We ran PET-OMAD-S (machine-learned potential) on rock-salt lead(II) telluride (space group Fm-3m, No. 225) and found that its average volume per atom is 33.4 Å3/atom. In the lab, it shows a volume of 33.36 Å³/atom (120 K, diffraction).
When AgCu3In2 (space group Amm2, No. 38) is calculated with MACE-MPA-0 (machine-learned potential), the average volume per atom is 16.4 Å3/atom.
We ran PBEsol on LaMnSi2 (space group Cmcm) (-2% biaxial strain in the (100) plane) and found that its average volume per atom is 17.6 Å3/atom. In experiments on unstrained LaMnSi2 (Cmcm), the volume is 18.86 Å³/atom (293 K, diffraction).
We ran PBEsol on Ir2Ag2AlAs (space group P4mm, No. 99) and found that its average volume per atom is 16.6 Å3/atom.
When Ta3W2C5 (space group Immm, No. 71) is calculated with MACE-MPA-0 (machine-learned potential), the average volume per atom is 10.9 Å3/atom.
When CuHP2O6 (space group R32, No. 155) is calculated with PBEsol, the average volume per atom is 7.4 Å3/atom.
When Cu2InGaO4 (space group P-3m1) (at 6 GPa) is calculated with PBEsol, the average volume per atom is 11.8 Å3/atom.
When demicheleite-(Cl) (bismuth sulfide chloride) (space group Pnma, No. 62) (-1.5% [010] uniaxial strain) is calculated with PBE+D3(BJ), the average volume per atom is 25.1 Å3/atom. In the lab, unstrained BiSCl (Pnma) shows a volume of 25.33 Å³/atom (diffraction).
When Lu2ScAlO6 (space group R-3, No. 148) is calculated with PBEsol, the average volume per atom is 11.2 Å3/atom.
We ran PBEsol on orthorhombic magnesium metasilicate perovskite (+1.5% [100] uniaxial strain) and found that its average volume per atom is 8.3 Å3/atom. Experimentally, unstrained MgSiO3 (Pnma) has a volume of 8.13 Å³/atom (diffraction).
When 2H-CuGaO2 (space group P63/mmc) (+2% biaxial strain in the (0001) plane) is calculated with PET-OMAD-S+D3(BJ) (machine-learned potential), the average volume per atom is 11.0 Å3/atom. Experimentally, unstrained CuGaO2 (R-3m) has a volume of 11.32 Å³/atom (diffraction).
When half-Heusler yttrium platinum antimonide is calculated with LDA, the average volume per atom is 22.9 Å3/atom. When YPtSb (F-43m) is measured, the volume is 23.05 Å³/atom (diffraction).